DFT results

1. quartz (silica) [P3_221], +3% uniaxial strain along [1-100]: PBE cell volume per atom 14 Å³/atom; vs experiment: unstrained SiO2 (P3121): volume 12.62 Å³/atom (diffraction)
2. InGa4P3As2 [R3m]: PET-OMAD-S (machine-learned potential) incompressibility 69 GPa
3. NiCu2 [Fm-3m]: PBE crystal density 7.446 g/cm^3, average nearest-neighbor distance 2.378 Å, lattice parameter a 5.493 Å, mean Cu-site bond distance (CN = 4) 2.378 Å
4. NaBiTiSnO6 [R3], -3% uniaxial strain along [11-20], other dimensions held: PBEsol elastic strain energy 9.803 meV per atom, applied uniaxial stress (σ > 0 for tension) -8.223 GPa
5. MnFeB8 [P2/m]: LDA largest local spin magnetic moment μ_spin 0.512 μ_B
6. rock-salt indium nitride, -0.75% biaxial strain in the (001) plane: PBEsol elastic strain energy 1.476 meV per atom, average in-plane normal stress (+ tensile, − compressive) -2.372 GPa
7. Al2PCl2Br [P2/m], +1.5% shear strain between [001] and [010]: PBE+D3(BJ) average nearest-neighbor distance 2.263 Å, shortest Cl–neighbor distance in the first coordination shell 2.119 Å, first-shell Cl bond distance (max.) 2.297 Å
8. Sr4MgCr3O10 [I-4m2]: PBEsol net magnetization 0.4 Bohr magnetons per atom